r2SCAN+rVV10 and r2SCAN predicts that Ag3TaSe3S (space group R3m) has a strongest infrared line of 381 cm-1, a strongest infrared line's intensity of 126 km/mol, a total infrared intensity of 298 km/mol and a highest polar longitudinal frequency of 388 cm-1.

r2SCAN predicts that the Sn 3d XPS peak of Rh1 Sn1 (space group P2_13, no. 198) (reference: white tin, in space group 141) has a binding energy from the Fermi level of 485.18 eV, a binding energy shift of 0.28 eV, an initial state part of the shift of -0.03 eV and a screening part of the shift of 0.30 eV.

r2SCAN predicts that La2 O7 Sc1 Ta1 (space group Imma, no. 74) has a rms displacement along one axis at 0 K (La) of 0.036 Å, a rms displacement along one axis at 0 K (Sc) of 0.041 Å, a rms displacement along one axis at 0 K (Ta) of 0.027 Å and a rms displacement along one axis at 0 K (O) of 0.057 Å.

r2SCAN+rVV10 gives YAsS4 (space group P-1) (at 600 K) a median speed (heat carriers along the best direction) of 1.8 km/s and a median lifetime (heat carriers along the best direction) of 6.2 ps.

r2SCAN + spin-orbit coupling gives negative charge carriers (e⁻) in In1 N4 P1 Zn2 (space group Pmn2_1, no. 31) a Seebeck coefficient at 900 K (doping 1e+18 per cm³) of -471 μV/K, a Seebeck coefficient at 900 K (doping 1e+19 per cm³) of -276 μV/K and a Seebeck coefficient at 900 K (doping 1e+20 per cm³) of -112 μV/K.

r2SCAN+U predicts that Ca2 Cr1 O6 Ta1 (space group P2_1/c, no. 14) (at T = 600 K) has a frequency below which heat is carried (50%) of 73 cm-1 and a frequency below which heat is carried (90%) of 246 cm-1.

HSE06 + spin-orbit coupling gives hole transport in Ag2 Cd1 Se3 Si1 Te1 (space group Cm, no. 8) a Seebeck coefficient at 600 K (doping 1e+18 per cm³) of 679 μV/K, a Seebeck coefficient at 600 K (doping 1e+19 per cm³) of 480 μV/K, a Seebeck coefficient at 600 K (doping 1e+20 per cm³) of 283 μV/K and a Seebeck coefficient at 600 K (doping 1e+21 per cm³) of 95 μV/K.

r2SCAN predicts that Ba3Rh2MoO9 (space group P63/mmc) has a strongest infrared line of 498 cm-1, a strongest infrared line's intensity of 3624 km/mol, a total infrared intensity of 16617 km/mol and a highest polar longitudinal frequency of 723 cm-1.

r2SCAN predicts that Na2 O7 Te1 U1 (space group Ama2, no. 40) (remark: signs depend on the cell's orientation) has an electrons' part of the Pockels coefficient (r13) of -0.49 pm/V, an electrons' part of the Pockels coefficient (r51) of -0.55 pm/V, an electrons' part of the Pockels coefficient (r42) of 0.33 pm/V, an electrons' part of the Pockels coefficient (r33) of -0.01 pm/V and an electrons' part of the Pockels coefficient (r23) of 0.29 pm/V.

r2SCAN+U gives F5 In1 Mn1 (space group C2/c, no. 15) (remark: without LO-TO splitting) a highest zone-center phonon of 580 cm⁻¹.

r2SCAN predicts that Hf1 N4 Sc4 (space group R-3m, no. 166) has a states at Fermi level with spin-orbit coupling of 0.36 per eV per atom and a cohesive energy with spin-orbit coupling of 6.49 eV/atom.

r2SCAN+rVV10 predicts that Ca1 Mg2 Sb2 (space group P-3m1, no. 164) (at T = 300 K) has a lattice thermal conductivity of 5.8 W/(m K), an isotopically pure lattice thermal conductivity of 5.9 W/(m K), a lattice thermal conductivity in 100 nm grains of 3.5 W/(m K), a lattice thermal diffusivity of 4.2 mm²/s, an isochoric heat capacity of 1.39 MJ/(m³ K) and a heat capacity weighted anharmonic linewidth percent of frequency of 1.3. When Ca1 Mg2 Sb2 (P-3m1) is measured, the thermal conductivity is 4.55 W/(m K) (polycrystal, 295 K, laser flash).

r2SCAN+rVV10 predicts that Mn3Si2Te6 (manganese silicon telluride) (space group P-31c, no. 163) (at T = 600 K) has a frequency below which heat is carried (50%) of 34 cm-1 and a frequency below which heat is carried (90%) of 77 cm-1.

r2SCAN predicts that monoclinic SiP2O7 (space group P21/c) has a volume of 10.9 Å³ per atom. When it is measured, the volume is 10.88 Å³/atom (diffraction).

r2SCAN+U gives Co1 Ge1 In2 O6 (space group R3, no. 146) (at T = 300 K) a frequency below which heat is carried (50%) of 61 cm-1 and a frequency below which heat is carried (90%) of 146 cm-1.

r2SCAN+rVV10 predicts that Ga1 Sb1 Se5 Sr2 (space group Cmc2_1, no. 36) (at T = 300 K) has a frequency below which heat is carried in 100 nm grains (50%) of 41 cm-1 and a frequency below which heat is carried in 100 nm grains (90%) of 122 cm-1.